DFT results

- Se3Cl2 [P21/c], +2.4% uniaxial strain along [100], other dimensions held: PBE+D3(BJ) theoretical bandgap 1.58 eV
- monoclinic Li₆Hf₂O₇ [C2/c]: SevenNet-0 (machine-learned potential) mean atomic volume 10.5 Å³ per atom
- orthorhombic Ni₅CuAl₆ [Cmmm]: MACE-MPA-0 (machine-learned potential) mean atomic volume 12.1 Å³ per atom
- orthorhombic IrCo₅ [Amm2]: PBE a 4.097 Å, b lattice parameter 2.577 Å, lattice parameter c 13.16 Å, mass density 11.64 g/cm³, average nearest-neighbor distance ⟨d_NN⟩ 2.488 Å, shortest Ir nearest-neighbour distance 2.535 Å
- rutile SnO2 [P42/mnm]: LDA+U bulk modulus 189 GPa; vs measured: bulk modulus = 203 GPa (polycrystal, ultrasonic)
- orthorhombic ordered Si₀.₅Sn₀.₅O₂ [Cmmm]: PBE (remark: without LO-TO splitting) top zone-centre optical mode 802 cm⁻¹
- orthorhombic Ni₅AuZn₆ [Pmmm], biaxially strained by +2% in the (100) plane: r2SCAN electronic density of states near the Fermi level (within about 0.4 eV) 0.343 states/eV per atom
- cubic K₂AgSbCl₆ [Fm3̄m], under 2 GPa: PET-OMat-S (machine-learned potential) lowest optical phonon frequency at Γ (imaginary shown as negative) -70.61 cm⁻¹
- rhombohedral GaP (gallium phosphide) [R3̄m], biaxially strained by +1% in the (112̄0) plane: r2SCAN+D4 mean atomic volume 20.4 Å³ per atom; vs measured: unstrained GaP (F-43m): volume = 20.24 Å³/atom (diffraction)
- Mn3PtN [P-4m2], -3.6% biaxial strain in the (001) plane: LDA net magnetization 0.00 Bohr magnetons per atom
- Li2PdAu [Fm-3m]: LDA a 5.910 Å, mass density 10.21 g/cm³, average nearest-neighbor distance ⟨d_NN⟩ 2.559 Å
- orthorhombic V₄Co₄N [Imm2], uniaxially strained by -2% along [010]: PBEsol net magnetization 0.14 Bohr magnetons per atom
- monoclinic In₂GaAsSb₂ [C2], C2 configuration, 56% heteroatomic pairs: vdW-DF-cx mean atomic volume 25.3 Å³ per atom
- Ga2PSb [P-4m2], +1% biaxial strain in the (001) plane: PET-OMAD-S (machine-learned potential) mean atomic volume 24.3 Å³ per atom
- orthorhombic Pd₂Ag [Cmcm], under 8 GPa: PW91 electronic density of states near the Fermi level (within about 0.2 eV) 0.853 states/eV per atom
- monoclinic InCu₇O₄ [C2/m]: PBE+D3(BJ) theoretical min. direct gap 0.660 eV
- zinc-blende CdTe [F-43m]: LDA mass density 6.057 g/cm³, average nearest-neighbor distance ⟨d_NN⟩ 2.775 Å, a 6.409 Å, average Cd-site bond length (4 nearest neighbors) 2.775 Å; vs measured: density = 5.86 g/cm³ (300 K), a = 6.48 Å (zincblende, 300 K)
- rutile-type zirconia [P4₂/mnm], biaxially strained by -1% in the (001) plane: PBEsol theoretical min. direct gap 3.608 eV; vs measured: unstrained ZrO2 (monoclinic, P21/c): smallest direct gap = 5.3 eV (electron energy loss spectroscopy)
- HfTiSi2 [Cmmm]: PBEsol (remark: doubtful: it includes the strain energy of another functional's geometry) heat of formation -0.54 eV per atom
- InTe (indium monotelluride), 2D slab, lattice parameters set to InSe values: PBEsol theoretical bandgap 1.52 eV
- monoclinic ordered PtPdGe₀.₅Si₁.₅ [Pm], uniaxially strained by -2.25% along [010]: PBEsol theoretical bandgap 0.00 eV
- hexagonal Ge₃Hf₃N₈ [P6̄], under 10 GPa: mBJ theoretical min. direct gap 2.075 eV
- double perovskite LiLa₂RuO₆, biaxially strained by -0.75% in the (100) plane: PBE (remark: not the ground state) net magnetization 0.30 Bohr magnetons per atom
- B3 silver bromide, biaxially strained by +1.5% in the (001) plane: GW (G0W0 from PBE) theoretical bandgap 2.38 eV; vs measured: unstrained AgBr (Fm-3m): band gap = 2.8 eV (probably from optical gap)